Benchmark for t-Se

Debye temperature: calculated: PET-OMat-S (machine-learned potential) 126.2 K; PBE+D3(BJ) 224 K; r2SCAN 141.1 K; LDA 248.4 K; revPBE+D3(BJ) 241.1 K; PBEsol 217.4 K; AM05 190.7 K | lab: 152 K (in the low-temperature limit); 150 K (hexagonal, low-temperature value)
Cohesive energy: calculated: r2SCAN 2.53 eV/atom; r2SCAN+rVV10 2.7 eV/atom; PBE 2.62 eV/atom | lab: 223.4 kJ/mol, or 2.315 eV per atom (atomization enthalpy at 298 K); 237 kJ/mol, or 2.46 eV per atom (0 K)
Poisson's ratio: calculated: r2SCAN 0.27; revPBE+D3(BJ) 0.196; MACE-MPA-0+D3(BJ) (machine-learned potential) 0.343; LDA 0.226; r2SCAN+rVV10 0.271; PBEsol 0.224; r2SCAN+D3(BJ) 0.262; PET-OMat-S (machine-learned potential) 0.194; rev-vdW-DF2 0.232; AM05 0.198; PBE+D3 0.214; PET-MAD-S 1.6 (machine-learned potential) 0.25; PBE+D3(BJ) 0.217; PBE 0.221 | lab: 0.27 (from measured elastic constants, ultrasonic)
C33: calculated: rev-vdW-DF2 89.71 GPa; PET-MAD-S 1.6 (machine-learned potential) 59.15 GPa; MACE-MPA-0+D3(BJ) (machine-learned potential) 48.7 GPa; PBE+D3 87.08 GPa; r2SCAN+rVV10 90.58 GPa; PBE 70.62 GPa; PBEsol 103.2 GPa; revPBE+D3(BJ) 109.6 GPa; PET-OMat-S (machine-learned potential) 59.65 GPa; r2SCAN+D3(BJ) 89.15 GPa; PBE+D3(BJ) 99.28 GPa; PBEsol+D3(BJ) 126.4 GPa; r2SCAN 81.06 GPa; LDA 116.4 GPa | lab: 83.6 GPa (single crystal); 74.1 GPa; 76.1 GPa (trigonal, single crystal, 298 K)
C13: calculated: r2SCAN 13.8 GPa; PET-MAD-S 1.6 (machine-learned potential) 6.06 GPa; PBEsol 28.83 GPa; PBE+D3 18.6 GPa; r2SCAN+rVV10 21.51 GPa; PET-OMat-S+D3(BJ) (machine-learned potential) 22.1 GPa; rev-vdW-DF2 23.83 GPa; MACE-MPA-0+D3(BJ) (machine-learned potential) 18.75 GPa; LDA 34.95 GPa; PET-OMat-S (machine-learned potential) 5.63 GPa; r2SCAN+D3(BJ) 19.72 GPa; PBE 9.24 GPa; revPBE+D3(BJ) 30.34 GPa; PBEsol+D3(BJ) 40.39 GPa | lab: 26.2 GPa (hexagonal, single crystal, 300 K); 25.2 GPa (trigonal, single crystal, 298 K)
Band gap: calculated: PBE+D3(BJ) 0.45 eV; PBEsol+D3 0.18 eV; r2SCAN 1.11 eV; r2SCAN0 3.08 eV; GW (G0W0 from PBEsol) 1.60 eV; PBE 0.99 eV; PBEsol 0.39 eV; GW (G0W0 from LDA) 1.63 eV; r2SCAN+D3(BJ) 1.08 eV; PBE0 3.10 eV; LDA 0.36 eV; HSE06 1.08 eV; mBJ 0.83 eV; RPBE 1.01 eV | lab: 1.85 eV (300 K); 1.8 eV (0 K); 1.79 eV (hexagonal (grey, metallic), 300 K)
Static dielectric constant: calculated: r2SCANh 7.14; HSEsol 9.48; r2SCAN+D3 11.2; revPBE+D3 33.2; HSE06 5.49; r2SCAN 8.74; PBE0 5.4; PBE 10.3; r2SCAN+D4 10.7; PBEsol 28; HSE06+D3 11.5; r2SCAN0 5.82; r2SCAN+rVV10 11.9; PBE+D3 25.4 | lab: 8.5 (hexagonal (grey, metallic), at 3.3 cm wavelength)
Direct gap: calculated: PBE+D4 0.48 eV; optB86b-vdW 0.53 eV; GW (G0W0 from PBEsol) 1.74 eV; HSE06+D3 1.70 eV; PBE+D3(BJ) 0.50 eV; r2SCAN 1.28 eV; LAK 0.95 eV; PBE 1.17 eV; PBE0 3.36 eV; PBEsol 0.45 eV; mBJ 0.91 eV; GW (G0W0 from LDA) 1.81 eV; RPBE 1.21 eV; HSE06 1.15 eV | lab: 1.95 eV (smallest direct gap, at an unstated temperature)
Lattice constant c: calculated: HSE06+D3 4.972 Å; HSE06 4.885 Å; PBE+D3(BJ) 5.134 Å; r2SCAN 4.991 Å; r2SCANh 4.938 Å; PBE0 4.876 Å; PBE 5.048 Å; r2SCAN0 4.873 Å; PBE+D3 5.128 Å; r2SCAN+rVV10 5.037 Å; revPBE+D3 5.146 Å; PBEsol 5.127 Å; LDA 5.121 Å; r2SCAN+D3(BJ) 5.021 Å | lab: 4.96 Å (γ); 4.959 Å (metallic, hexagonal A8, 298 K); 4.95 Å (gray, 298 K)
Longitudinal speed of sound: calculated: PET-OMat-S (machine-learned potential) 1.934 km/s; PBE+D3(BJ) 3.247 km/s; revPBE+D3(BJ) 3.462 km/s; LDA 3.605 km/s; AM05 2.816 km/s; PBEsol 3.191 km/s; r2SCAN 2.333 km/s | lab: 3350 m/s, or 3.35 km/s (293 K)